Calculated properties

formula; space group; case; method; remark; result; measured
hexagonal Ga2SeS; P-6m2, no. 187; under biaxial strain of -1.5% in the (0001) plane; PET-OMat-S+D3(BJ) (machine-learned potential); -; "energy relative to the unstrained structure 4.348 meV per atom; mean in-plane stress σ∥ (positive = tensile) -2.073 GPa"; -
orthorhombic BaSrZr2O6; Amm2, no. 38; -; PBE+U; -; calculated band gap Eg 3.32 eV; -
face-centered cubic elemental silver; -; -; DFT-PBE; -; "electronic density of states near the Fermi level (within about 0.2 eV) 0.270 states/eV per atom; mean Fermi speed 14.20 10⁵ m/s; shear modulus (VRH average) 26.45 GPa; aggregate Young's modulus Y (VRH) 72.21 GPa; C11 104.0 GPa; C12 81.80 GPa"; shear modulus 30.3 GPa (293 K, isotropic aggregate), Young's modulus 75.8 GPa (298 K), C11 122 GPa (cubic, 298 K), C12 93.4 GPa (fcc, 298 K)
stannite Cu2ZnSiTe4; I-42m; on the lattice of Cu2CdSiTe4; DFT-PBEsol; -; "mean distance to the closest neighbouring atom 2.594 Å; mean bond length between the Zn site and its 4 nearest neighbours 2.711 Å"; -
Sb2TlP3; P-6m2; -; DFT (LDA); -; electronic density of states near the Fermi level (within about 0.2 eV) 0.569 states/eV per atom; -
tetragonal Ag3Sn4; I4/mmm, no. 139; -; DFT-PBEsol; -; electronic density of states near the Fermi level (within about 0.2 eV) 0.407 states/eV per atom; -
cubic SrCaPt6O8; Pm-3, no. 200; -; PW91; -; electronic density of states near the Fermi level (within about 0.4 eV) 0.218 states/eV per atom; -
rhombohedral Hg5S3Te2; R3m, no. 160; -; Stillinger-Weber (force field); -; minimum optical phonon frequency ω_min at the Γ point (imaginary modes negative) 24.53 cm⁻¹; -
orthorhombic MoWO5; Pmma, no. 51; -; DFT-PBE; -; magnetic moment 0.17 μB/atom; -
tetragonal pentaniobium trisilicide; I4/mcm, no. 140; under biaxial strain of +1% in the (001) plane; DFT-PBEsol; -; "electronic density of states near the Fermi level (within about 0.4 eV) 0.432 states/eV per atom; energy relative to the unstrained structure 3.847 meV per atom; mean in-plane stress σ∥ (positive = tensile) 4.045 GPa"; -
trigonal IrCo2; P3m1, no. 156; at 3 GPa; DFT-PBE; -; "a 2.634 Å; c-axis length 12.23 Å; mass per unit volume 14.02 g/cm³; mean distance to the closest neighbouring atom 2.516 Å; d_min(Ir–first shell) 2.578 Å; longest center-to-vertex distance in the Ir coordination polyhedron 2.634 Å"; -
cubic Cs2NaAlCl6; Fm-3m, no. 225; -; DFT-PBE; -; volume 28.3 A^3/atom; -
orthorhombic MnFeCoPd; Amm2, no. 38; under biaxial strain of -3% in the (001) plane; DFT-PBE; -; "a 4.054 Å; lattice parameter b 5.811 Å; c-axis length 8.674 Å; mass per unit volume 8.975 g/cm³; mean distance to the closest neighbouring atom 2.461 Å; d_min(Mn–first shell) 2.453 Å"; -
W2Se3O; -; ultrathin sheet; DFT-PBEsol; doubtful; ionization potential (IP) 4.60 eV; -
orthorhombic La2NCl3; Ibam, no. 72; under biaxial strain of +0.5% in the (001) plane; HSE06@PBE; -; calculated Eg^dir 4.747 eV; -
δ-AuSn; -; ε_[11-20] = -1%, uniaxial; LAK; -; volume 24.9 A^3/atom; unstrained AuSn (P63/mmc): volume 22.35 Å³/atom (diffraction)
orthorhombic MgCdZnO3; Imm2, no. 44; -; DFT-PBE; -; formation energy -1.68 eV/atom; -
rhombohedral Sc2RuBiO6; R3, no. 146; -; DFT-PBE; -; volume 12.8 A^3/atom; -
tetragonal KBiHf2O6; I-42m, no. 121; -; r²SCANh; -; calculated Eg^dir 3.612 eV; -
NiClI; -; ultrathin sheet; PBE+U; doubtful; EA 3.58 eV; -
K2TiO3; Immm; -; MACE-MPA-0 (machine-learned potential); -; minimum optical phonon frequency ω_min at the Γ point (imaginary modes negative) -495.2 cm⁻¹; -
cubic Ni2CuSn; F-43m, no. 216; -; SCAN; -; "electronic density of states near the Fermi level (within about 0.2 eV) 0.530 states/eV per atom; mean Fermi speed 6.438 10⁵ m/s"; -
orthorhombic AuLaSSe; Amm2, no. 38; at 1 GPa; CHGNet 0.3.0 (machine-learned potential); -; volume 23.2 A^3/atom; -
trigonal WVS3Se; P3m1, no. 156; -; rVV10; -; "electronic density of states near the Fermi level (within about 0.2 eV) 0.241 states/eV per atom; spin polarization around the Fermi energy -34.62 %; largest atomic spin magnetic moment 0.758 μB"; -
tetragonal CoIrSi4; P4/mmm, no. 123; fixed CoNiSi4 cell; optB88-vdW; -; electronic density of states near the Fermi level (within about 0.2 eV) 0.342 states/eV per atom; -
anatase titania; I41/amd, no. 141; at 9 GPa; WC; -; hole effective mass (harmonic mean over directions) 1.361 m0; TiO2 (anatase, I41/amd) at ambient pressure: hole mass 0.8 m_e (298 K)
orthorhombic FePtNi2; Pmma, no. 51; under biaxial strain of -1.5% in the (100) plane; PET-OMat-S (machine-learned potential); -; volume 12.2 A^3/atom; -
B4 magnesia; -; under biaxial strain of +3% in the (11-20) plane; GW (G0W0@PBE); -; calculated Eg^dir 5.543 eV; unstrained MgO (Fm-3m): band gap 7.8 eV
monoclinic aluminium chloride; C2/m, no. 12; ε_[010] = +0.5%, uniaxial; PBEsol+D3; -; volume 20.9 A^3/atom; unstrained AlCl3 (C2/m): volume 22.09 Å³/atom (diffraction)
Cs2Mn2Ge2O7; P-31m; -; DFT-r2SCAN; -; largest atomic spin magnetic moment 4.560 μB; -
monoclinic tantala; C2/m, no. 12; -; RPBE; -; formation energy -2.73 eV/atom; Ta2O5 (phase not stated): formation enthalpy -2047 kJ/mol (298 K)
rock-salt SnSb; Fm-3m; -; DFT-PBEsol; -; "electronic density of states near the Fermi level (within about 0.2 eV) 0.443 states/eV per atom; mean Fermi speed 13.60 10⁵ m/s"; -